With r²SCAN+D3(BJ), we obtain for triclinic Al2B4N5P (P1) a lattice parameter along the a axis of 4.879 Å, a unit-cell edge length b of 4.879 Å and a c-axis length of 6.970 Å.
With GGA-PBEsol, we obtain for monoclinic ZnSnPSb (Cc) a lattice parameter along the a axis of 8.422 Å, a unit-cell edge length b of 8.423 Å, a c-axis length of 7.258 Å, a calculated density of 5.323 g/cm3, an average nearest-neighbour interatomic distance of 2.470 Å and a lattice parameter β (conventional cell) of 125.3 deg.
With r²SCAN, we obtain for a niobium substitutional on aluminum in cubic TaCo2Al (Fm-3m) (on 1 of 8 sublattice sites) a lattice parameter along the a axis of 5.956 Å, an average distance from the dopant site to its 8 nearest neighbors of 2.598 Å and a relative change in volume per atom of 1.785 %.
Calculations on TlSe-type KInS2 (I4/mcm) with r²SCAN yield a lattice parameter along the a axis of 7.812 Å and a c-axis length of 6.718 Å. In the lab, KInS2 (I4/mcm) shows a = 7.769, c = 6.672 Å (TlSe type, normal conditions).
Calculations on triclinic NiV2F12 (P-1) with r²SCAN+rVV10 yield a lattice parameter along the a axis of 4.788 Å, a unit-cell edge length b of 5.154 Å, a c-axis length of 8.427 Å, a calculated density of 3.657 g/cm3, an average nearest-neighbour interatomic distance of 1.792 Å and a mean interlayer spacing ⟨d⟩ of 8.037 Å.
With r²SCAN, we obtain for a chromium substitutional on rhodium in monoclinic Rb2K2RhO4 (C2/m) (on 1 of 4 sublattice sites) a lattice parameter along the a axis of 9.309 Å, a unit-cell edge length b of 6.359 Å, a c-axis length of 6.524 Å, an average distance from the dopant site to its 4 nearest neighbors of 1.703 Å and a relative change in volume per atom of 2.722 %.
With GGA-PBEsol, we obtain for Ga substituting for Al in WFe2Al (P4/mmm) (1 in 8) (remark: doubtful: the cells may be in different spin or electronic states, so their differences needn't come from the stated change) a lattice parameter along the a axis of 2.901 Å, a c-axis length of 5.799 Å, an average distance from the dopant site to its 8 nearest neighbors of 2.504 Å and a relative change in volume per atom of 0.915 %.
With r²SCAN+rVV10, we obtain for monoclinic As2Se3 (C2/m) a lattice parameter along the a axis of 13.68 Å, a unit-cell edge length b of 3.732 Å and a c-axis length of 9.501 Å. Measurements on it find a = 13.37, b = 3.73, c = 9.31 Å (powder, diffraction, on the paper's own axes).
Calculations on an indium substitutional on cadmium in tetragonal Cd4HgSeTe4 (I-4) (8.33% In doping) with r²SCAN yield a lattice parameter along the a axis of 10.28 Å, a c-axis length of 6.502 Å, an average distance from the dopant site to its 4 nearest neighbors of 2.856 Å and a relative change in volume per atom of 1.329 %.
Calculations on a sulfur substitutional on oxygen (site 1 of 2) in trirutile ZnTa2O6 (8.33% S doping) with HSE yield a lattice parameter along the a axis of 4.816 Å, a c-axis length of 9.520 Å, an average distance from the dopant site to its 3 nearest neighbors of 2.433 Å and a relative change in volume per atom of 6.721 %.
Calculations on a copper substitutional on rhodium (14-fold site) in tetragonal Sc2FeRh5B2 (P4/mbm) (on 1 of 20 sublattice sites) with GGA-PBEsol yield a lattice parameter along the a axis of 9.142 Å, a c-axis length of 3.062 Å, an average distance from the dopant site to its 2 nearest neighbors of 2.180 Å and a relative change in volume per atom of -0.272 %.
Calculations on trigonal Co7NiCu4 (P3m1) with GGA-PBEsol yield a lattice parameter along the a axis of 2.466 Å and a c-axis length of 24.34 Å.
With r²SCAN, we obtain for monoclinic BaZrGeO5 (C2/c) a lattice parameter along the a axis of 7.157 Å, a unit-cell edge length b of 9.602 Å and a c-axis length of 7.638 Å.
Calculations on a chromium substitutional on copper in delafossite CuGaO2 (R-3m) (25% Cr doping) with r²SCAN yield a lattice parameter along the a axis of 2.968 Å, a c-axis length of 17.42 Å, an average distance from the dopant site to its 2 nearest neighbors of 1.952 Å and a relative change in volume per atom of 1.714 %.
Calculations on an arsenic substitutional on selenium (site 1 of 4) in hexagonal VSe2 (P-6m2) (on 1 of 24 sublattice sites) with rVV10 yield a lattice parameter along the a axis of 3.403 Å, a c-axis length of 24.99 Å, an average distance from the dopant site to its 3 nearest neighbors of 2.507 Å and a relative change in volume per atom of 0.138 %.
Calculations on a silver substitutional on zinc in tetragonal RuCu3Zn4 (P4/mmm) (on 1 of 16 sublattice sites) with r²SCAN yield a lattice parameter along the a axis of 3.927 Å, a c-axis length of 6.651 Å, an average distance from the dopant site to its 12 nearest neighbors of 2.686 Å and a relative change in volume per atom of 1.021 %.
Calculations on an arsenic substitutional on selenium (3-fold site) in triclinic Sb2SeTe2 (P-1) (on 1 of 6 sublattice sites) with r²SCAN+D3(BJ) yield a lattice parameter along the a axis of 4.168 Å, a unit-cell edge length b of 11.04 Å, a c-axis length of 11.31 Å, an average distance from the dopant site to its 3 nearest neighbors of 2.741 Å and a relative change in volume per atom of -0.895 %.
With r²SCAN, we obtain for a lithium substitutional on copper (site 5 of 5) in monoclinic AgCu7 (P2/m) (on 1 of 28 sublattice sites) a lattice parameter along the a axis of 4.476 Å, a unit-cell edge length b of 2.608 Å, a c-axis length of 8.549 Å, an average distance from the dopant site to its 12 nearest neighbors of 2.602 Å and a relative change in volume per atom of 0.196 %.
Calculations on triclinic TaSnS2Se2 (P-1) with r²SCAN+D3(BJ) yield a lattice parameter along the a axis of 3.578 Å, a unit-cell edge length b of 6.623 Å, a c-axis length of 7.005 Å, a calculated density of 6.086 g/cm3, an average nearest-neighbour interatomic distance of 2.550 Å and a mean Ta–neighbor distance (6 nearest neighbors) of 2.519 Å.
With r²SCAN, we obtain for tetragonal Pd4Au4Ag (I4/mmm) a lattice parameter along the a axis of 8.497 Å, a c-axis length of 4.057 Å, a calculated density of 14.98 g/cm3, an average nearest-neighbour interatomic distance of 2.803 Å and a closest atom–atom distance of 2.771 Å.
With HSE, we obtain for a gallium substitutional on boron (site 2 of 2) in tetragonal Al2B3N5 (I-4m2) (6.67% Ga doping) a lattice parameter along the a axis of 2.761 Å, a c-axis length of 20.17 Å, an average distance from the dopant site to its 4 nearest neighbors of 1.889 Å and a relative change in volume per atom of 2.692 %.
Calculations on a tellurium substitutional on iodine (site 2 of 8) in 8H-CdI2 (P3m1) (on 1 of 24 sublattice sites) with r²SCAN+D3(BJ) yield a lattice parameter along the a axis of 4.274 Å, a c-axis length of 27.46 Å, an average distance from the dopant site to its 3 nearest neighbors of 2.884 Å and a relative change in volume per atom of -0.042 %.
With r²SCAN, we obtain for rhombohedral Co3NiAs3S5 (R3) a lattice parameter along the a axis of 7.851 Å and a c-axis length of 9.697 Å.
Calculations on a tantalum substitutional on ytterbium in hexagonal Laves phase YbOs2 (on 1 of 12 sublattice sites) with r²SCAN yield a lattice parameter along the a axis of 5.243 Å, an average distance from the dopant site to its 16 nearest neighbors of 3.085 Å and a relative change in volume per atom of -0.748 %.
Calculations on an antimony substitutional on nickel in LiNbO3-type NiTiO3 (on 1 of 8 sublattice sites) with r²SCAN (remark: not the ground state) yield a lattice parameter along the a axis of 5.092 Å, a c-axis length of 13.76 Å, an average distance from the dopant site to its 6 nearest neighbors of 2.215 Å and a relative change in volume per atom of 3.059 %.
With r²SCAN+rVV10, we obtain for a platinum substitutional on germanium in α-GeSe (6.25% Pt doping) a lattice parameter along the a axis of 10.74 Å, a unit-cell edge length b of 3.847 Å, a c-axis length of 4.551 Å, an average distance from the dopant site to its 3 nearest neighbors of 2.435 Å and a relative change in volume per atom of -1.175 %.
With HSE, we obtain for a tin substitutional on aluminum in monoclinic H6AlO4I (C2/c) (on 1 of 4 sublattice sites) a lattice parameter along the a axis of 9.692 Å, a unit-cell edge length b of 14.52 Å, a c-axis length of 5.373 Å, an average distance from the dopant site to its 6 nearest neighbors of 2.246 Å and a relative change in volume per atom of 6.766 %.
Calculations on Ru substituting for W in scheelite-type BaWO4 (I41/a) (25% Ru) with HSE yield a lattice parameter along the a axis of 5.637 Å, a c-axis length of 12.79 Å, an average distance from the dopant site to its 4 nearest neighbors of 1.758 Å and a relative change in volume per atom of -0.225 %.
Calculations on tetragonal VRuIr6 (P4/mmm) with r²SCAN yield a lattice parameter along the a axis of 5.403 Å and a c-axis length of 3.818 Å.
With r²SCAN, we obtain for monoclinic Na3CrSiCO7 (P21/m) a lattice parameter along the a axis of 5.158 Å, a unit-cell edge length b of 6.539 Å, a c-axis length of 8.801 Å, a calculated density of 3.057 g/cm3, an average nearest-neighbour interatomic distance of 1.691 Å and a lattice parameter β (conventional cell) of 91.78 deg.
With r²SCAN, we obtain for monoclinic NbRu6Al5 (C2/m) a lattice parameter along the a axis of 7.389 Å, a unit-cell edge length b of 12.77 Å and a c-axis length of 4.270 Å.
Calculations on O substituting for N (next to 3 V and 3 W) in CrV2WN4 (P-6m2) (1 in 16) with r²SCAN yield a lattice parameter along the a axis of 2.765 Å, a c-axis length of 10.71 Å, an average distance from the dopant site to its 6 nearest neighbors of 2.146 Å and a relative change in volume per atom of 0.227 %.